Crystal & Space group & System & Functional & Remark & Result & experimental value \\
\hline
In$_2$AlN$_3$ & Cmc2$_1$, no. 36 & +2% biaxial strain parallel to (001) & SevenNet-0 (machine-learned potential) & - & energy relative to the unstrained cell 9.406 meV/atom; mean in-plane stress, positive in tension 5.190 GPa & - \\
TiSiO4 & C2/m & +1.5% uniaxial strain along [010] & PET-MAD-S 1.6+D3(BJ) (machine-learned potential) & - & energy relative to the unstrained cell 2.305 meV/atom; uniaxial stress, positive in tension 4.870 GPa & - \\
Ga$_2$PAs & Pmn2$_1$, no. 31 & -2% biaxial strain parallel to (001) & DFT-PBEsol & without LO-TO splitting & top optical phonon 376 cm-1 & - \\
Zr$_3$HfO$_8$ & P$\bar{4}$m2, no. 115 & +2.25% equibiaxial strain in (001), other strain components zero & HSE06@PBE & - & calculated band gap 5.79 eV & - \\
c-ZrO$_2$ & - & - & DFT-PBE & - & volume 11.2 Å³/atom & volume = 10.99 Å³/atom (diffraction) \\
BaSrMn$_2$O$_6$ & P$\bar{6}$m2, no. 187 & NSP calculation & DFT-PBE & - & energy relative to the ferromagnetic start 621.9 meV per Mn atom & - \\
LaMn$_2$Ge$_2$ & I4/mmm, no. 139 & - & DFT-PBE & - & density of states within about 0.2 eV of the Fermi level 0.674 states/eV per atom; spin polarisation near the Fermi level -34.08 %; largest spin moment on one atom 2.206 μB & ordered moment = 3 μB (for Mn, 2 K, neutron diffraction) \\
CoCuHg$_2$ & P4/mmm, no. 123 & - & DFT-PBE & - & energy of formation 0.38 eV/atom & - \\
NbSiC$_2$ & P3m1, no. 156 & - & PET-OMat-S (machine-learned potential) & - & elastic constant C44 23.08 GPa; Poisson's ratio (Hill average) 0.354 & - \\
RuNiAl2 & P4/mmm & +1% biaxial strain in the (110) plane & PET-MAD-S 1.6 (machine-learned potential) & - & energy relative to the unstrained cell 2.992 meV/atom; mean in-plane stress, positive in tension 3.716 GPa & - \\
TaMo$_2$N$_3$ & P$\bar{6}$m2, no. 187 & uniaxial [0001] strain of +2% & DFT-PBEsol & - & lattice constant a 2.840 Å; lattice constant c 17.45 Å; density 11.31 g/cm³; mean distance to the nearest neighbour 2.185 Å; shortest distance from N to its first shell of neighbours 2.168 Å; longest distance from N to its first shell of neighbours 2.221 Å & - \\
wurtzite InP & P6$_3$mc, no. 186 & - & DFT-PBE & - & lattice constant a 4.208 Å; lattice constant c 6.905 Å; density 4.572 g/cm³; mean distance to the nearest neighbour 2.579 Å & InP (P63mc): a = 4.142, c = 6.801 Å (nanostructure, X-ray diffraction); InP (cubic, F-43m): density = 4.81 g/cm³ (300 K) \\
BaAg$_2$Se$_2$ & P$\bar{3}$m1, no. 164 & with the lattice vectors of BaAg$_2$S$_2$ & DFT-PBEsol & - & mean distance to the nearest neighbour 2.714 Å; mean distance from the Se site to its 4 nearest neighbours 2.630 Å & - \\
Sn$_2$PO$_4$Cl & Ama2, no. 40 & - & DFT-PBEsol & - & longest distance from O to its first shell of neighbours 1.568 Å & - \\
RuNbN$_2$ & P2/m, no. 10 & - & DFT-PBEsol & - & density of states within about 0.4 eV of the Fermi level 0.409 states/eV per atom & - \\
Ag$_3$VIrO$_5$ & P1, no. 1 & - & PBE+U & - & volume 13.7 Å³/atom & - \\